{"formula": "hexagonal InGaO3", "xc": "CAM-B3LYP", "computed band-gap energy [eV]": 6.35, "experiment": "InGaO3 (β-Ga2O3 type, C2/m): band gap 3.3 eV (approximate)"}
{"formula": "Ag1 Cd1 Na1 S4 Sn1", "sg": "I-4, tetragonal", "case": "on the lattice of NaAgZnSnS4", "xc": "DFT (PBEsol)", "lowest optical-branch frequency at the BZ center (negative for an imaginary mode) [cm⁻¹]": 25.35}
{"formula": "C1 Mn1 Y2 Zn1", "sg": "P4/mmm, tetragonal", "xc": "HSEsol", "computed band-gap energy [eV]": 0.00}
{"formula": "Al1 In1 Sr1 Te4", "sg": "P4/nbm, tetragonal", "xc": "r2SCAN meta-GGA", "computed band-gap energy [eV]": 1.15}
{"formula": "Hf3 S1 Se1 Te4", "sg": "P1, triclinic", "xc": "HSEsol", "computed band-gap energy [eV]": 0.34}
{"formula": "ordered Ge0.75Si0.25", "sg": "P-4m2, tetragonal", "case": "-1.5% uniaxial strain along [001]", "xc": "r2SCAN0", "computed band-gap energy [eV]": 1.58}
{"formula": "AlBN2", "sg": "R3m", "case": "+3% biaxial strain in the (0001) plane", "xc": "DFT (PBEsol)", "computed band-gap energy [eV]": 3.15}
{"formula": "ZrTaGa4Al6", "sg": "I-42m", "xc": "HSE06 hybrid DFT", "computed band-gap energy [eV]": 0.00}
{"formula": "ordered In0.75Al0.25As0.5Sb0.5", "sg": "P3m1, trigonal", "case": "-1% uniaxial strain along [0001]", "xc": "MS2", "computed band-gap energy [eV]": 0.00}
{"formula": "ordered Mg0.2Cd0.4Hg0.4Te", "sg": "R3m, rhombohedral", "case": "+1% biaxial strain in the (0001) plane", "xc": "r2SCAN meta-GGA", "remark": "without LO-TO splitting", "highest Γ-point phonon frequency [cm⁻¹]": 254}
{"formula": "Ti3VC2N2", "sg": "Cmmm", "xc": "DFT (PBEsol)", "DOS near EF (about ±0.2 eV) [states/eV per atom]": 0.439, "polycrystalline shear modulus in the Voigt-Reuss-Hill approximation [GPa]": 214.8, "Young's modulus (Voigt–Reuss–Hill average) [GPa]": 519.9, "polycrystalline Poisson's ratio ν (Hill average)": 0.210, "polycrystalline P-wave velocity [km s⁻¹]": 10.31, "shear sound speed (polycrystalline) [km s⁻¹]": 6.244}
{"formula": "Cl6 Hg1 Pd1 Tl2", "sg": "C2/m, monoclinic", "case": "+1.5% shear strain between [001] and [010]", "xc": "r2SCAN meta-GGA", "computed minimum direct band gap [eV]": 1.762}
{"formula": "MoNi3", "sg": "P63/mmc", "xc": "DFT (PBEsol)", "volume per atom [Å³/atom]": 11.5, "experiment": "MoNi3 (Pmmn): volume 11.90 Å³/atom (diffraction)"}
{"formula": "C2 F6 S1", "sg": "P2_1/m, monoclinic", "case": "at 1 GPa", "xc": "HSE06+D3(BJ)", "computed band-gap energy [eV]": 6.84}
{"formula": "Al3 As2 P1", "sg": "Imm2, orthorhombic", "xc": "DFT (PBEsol)", "computed minimum direct band gap [eV]": 1.464}
{"formula": "Cd2 La1 Mg1", "sg": "Fm-3m, cubic", "xc": "DFT (PBEsol)", "ρ(300 K) [μΩ·cm]": 17.1}
{"formula": "Sb2Te2O7", "sg": "C2/m", "xc": "DFT (PBEsol)", "heat of formation [eV/atom]": -1.13}
{"formula": "La2CrMoO8", "sg": "C2", "case": "+2% uniaxial strain along [001]", "xc": "PBEsol0", "computed band-gap energy [eV]": 2.63}
{"formula": "Mg2HfZrCu4", "sg": "P4/mmm", "xc": "r2SCAN meta-GGA", "DOS near EF (about ±0.2 eV) [states/eV per atom]": 0.425}
{"formula": "KAlSiO4", "sg": "I-4", "xc": "HSE06 hybrid DFT", "computed band-gap energy [eV]": 6.38}
{"formula": "Co1 Cu1 Ni1 Ta1", "sg": "Pmmm, orthorhombic", "xc": "DFT (PBEsol)", "volume per atom [Å³/atom]": 12.2}
{"formula": "Ca3 Cu2 P4 Zn2", "sg": "P-3m1, trigonal", "case": "-4.5% uniaxial strain along [0001]", "xc": "DFT (PBEsol)", "total energy per atom referenced to zero strain [meV atom⁻¹]": 10.98, "σ (uniaxial, tension positive) [GPa]": -4.419}
{"formula": "ordered InP0.8Sb0.2", "sg": "I-4m2, tetragonal", "case": "-3% biaxial strain in the (001) plane, other dimensions held", "xc": "BEEF-vdW", "total energy per atom referenced to zero strain [meV atom⁻¹]": 19.95, "average in-plane stress (tensile positive) [GPa]": -3.960}
{"formula": "CsRhSe2", "sg": "R-3m", "xc": "HSE06 hybrid DFT", "computed band-gap energy [eV]": 1.76}
{"formula": "Cd1 Cu2 Ge1 S3 Se1", "sg": "P1, triclinic", "xc": "r2SCANh", "computed band-gap energy [eV]": 1.38}
{"formula": "Ir2 Mo1 Ta1", "sg": "Pmmm, orthorhombic", "xc": "r2SCAN meta-GGA", "heat of formation [eV/atom]": -0.48}
{"formula": "Co2 Ga1 Ge1", "sg": "Fm-3m, cubic", "case": "+4.5% biaxial strain in the (001) plane", "xc": "HSEsol", "DOS near EF (about ±0.2 eV) [states/eV per atom]": 0.262, "spin polarization near the Fermi level [%]": -18.34, "largest on-site spin moment [μ_B]": 1.088, "total energy per atom referenced to zero strain [meV atom⁻¹]": 38.66, "average in-plane stress (tensile positive) [GPa]": 11.44}
{"formula": "YAuNi", "sg": "Imma", "xc": "HSE06 hybrid DFT", "heat of formation [eV/atom]": -0.49}
{"formula": "PbSiO4", "sg": "P2/c", "xc": "r2SCAN meta-GGA", "remark": "doubtful: two programs disagree under PBEsol", "computed band-gap energy [eV]": 1.17}
{"formula": "ZrHfGe2Sb2", "sg": "P4mm", "xc": "BEEF-vdW", "heat of formation [eV/atom]": -0.49}
{"formula": "K2TlInCl8", "sg": "I-4", "case": "at 2 GPa", "xc": "r2SCAN meta-GGA", "lowest optical-branch frequency at the BZ center (negative for an imaginary mode) [cm⁻¹]": 38.74, "average electronic part of the relative permittivity": 2.956, "long-wavelength index of refraction (isotropic average)": 1.719, "ne − no": -0.012}
{"formula": "Hf2PtPd", "sg": "Amm2", "xc": "optB88-vdW", "DOS near EF (about ±0.2 eV) [states/eV per atom]": 0.534, "⟨vF⟩ [10⁵ m/s]": 3.707}